Sc₃InAl₂N₆ (Cm, No. 8)
functional: HSEsol
theoretical energy gap: 2.28 eV

chalcopyrite zinc silicon phosphide (I4̄2d, No. 122), in the ZnGeP₂ lattice
functional: HSE06@PBE
theoretical energy gap: 2.15 eV
experimental value: unstrained ZnSiP2 (I-42d): band gap 2.13 eV (77 K, pseudodirect or indirect, weak, E perpendicular to c, possibly defect-related, absorption)

ilmenite cadmium metastannate
functional: LDA
theoretical energy gap: 0.90 eV
experimental value: band gap 3.07 eV (ilmenite)

copper(II) fluoride, 2D sheet
functional: PBEsol
remark: doubtful
theoretical energy gap: 0.70 eV

Pd₆GeSi₂ (P6̄2m, No. 189), biaxially strained by +2% in the (0001) plane
functional: PBE
theoretical energy gap: 0.00 eV

YAl4BN6 (P3m1)
functional: HSE03
theoretical energy gap: 3.49 eV

α-quartz germania
functional: PW91
theoretical energy gap: 2.94 eV
experimental value: band gap 6.6 eV (hexagonal, quartz type)

CoNiCuAl (P4mm, No. 99), in the IrNiCuAl lattice
functional: PBEsol
theoretical energy gap: 0.00 eV

colquiriite-type LiCaGaF₆
functional: r²SCAN
theoretical energy gap: 7.17 eV

Pt₂Al₃ (P3̄m1, No. 164), under an applied pressure of 8 GPa
functional: revTPSS
theoretical energy gap: 0.00 eV

CdGa₂SnO₆ (P3̄m1, No. 164)
functional: LDA
theoretical energy gap: 0.00 eV

HfSSe (P3m1, No. 156)
functional: GW (G0W0@LDA)
theoretical energy gap: 1.12 eV

SnPbTe₂, 2D sheet
functional: HSEsol
theoretical energy gap: 1.15 eV

zinc-blende scandium nitride
functional: HSE06
theoretical energy gap: 3.60 eV
experimental value: ScN (Fm-3m): band gap 0.9 eV

NiAs-type CrSb (P63/mmc), started as Pnma
functional: PBE
theoretical energy gap: 0.00 eV
experimental value: band gap 0 eV (a metal, no gap)

MgTe (P63mc)
functional: PBE0
theoretical energy gap: 3.94 eV
experimental value: MgTe (phase not stated): band gap 3.49 eV

beta-germanium nitride
functional: r²SCAN
theoretical energy gap: 2.51 eV

Y₃Ga₈ (Immm, No. 71), in the Ca₃Ga₈ lattice
functional: r²SCAN
theoretical energy gap: 0.00 eV

Li₃Ni₃AgO₈ (R3̄m, No. 166)
functional: PBE
theoretical energy gap: 0.00 eV

BaSrHfSnO₆ (Pmmm, No. 47), -1.6% strain applied along the [010] axis
functional: PBEsol
theoretical energy gap: 3.52 eV

h-BN (P63/mmc), +2.4% uniaxial strain along [1-100]
functional: HSE06@PBE
theoretical energy gap: 4.70 eV
experimental value: unstrained BN (hexagonal, P63/mmc): band gap 6.4 eV (approximate)

Ge₂Si (I4̄m2, No. 119)
functional: GLLB-SC
theoretical energy gap: 0.86 eV

sodium hydride (Fm3̄m, No. 225)
functional: GLLB-SC
theoretical energy gap: 7.97 eV

Hg₂AsF (P6̄m2, No. 187), biaxially strained by +1.5% in the (0001) plane, cell otherwise fixed
functional: PBE
theoretical energy gap: 0.00 eV